Task: estimate the PET-OMat-S (machine-learned potential) result for Co2NiGeSi2 (P4mm) (in the unit cell of RuCo2GeSi2).
Answer: wavenumber of the lowest-lying optical phonon at the Brillouin zone centre (negative if imaginary) 45.13 cm-1

Q: What does LDA give for CuAuSn (F-43m)?
A: The mean atomic volume is 18.0 A^3/atom.

In the lab, CuInTe2 (I-42d) shows a band gap of 0.95 eV.
Task: estimate the HISS result for CuInTe2 (copper indium telluride) (I-42d).
Answer: calculated band gap 1.48 eV

Q: What does PBEsol give for WTi2MoC4 (R3m)?
A: The bulk elastic modulus is 319 GPa.

Experiment gives GaAl2N3 (alloy, P63mc) a band gap of 4.87 eV (film, optical transmittance and reflectance).
Task: estimate the HSE06 result for GaAl2N3 (Immm) (-0.75% biaxial strain in the (010) plane).
Answer: calculated direct gap Eg,dir 4.454 eV

Task: estimate the PBEsol result for AuLaTe2 (Pnnm).
Answer: enthalpy of formation -0.89 eV atom⁻¹

Q: What does PBEsol give for CuRu2NbW2 (P4mm)?
A: The mean atomic volume is 14.6 A^3/atom.

Task: estimate the LDA result for Ir3Ge (I4/mcm) (remark: doubtful: it includes the strain energy of another functional's geometry).
Answer: enthalpy of formation -0.07 eV atom⁻¹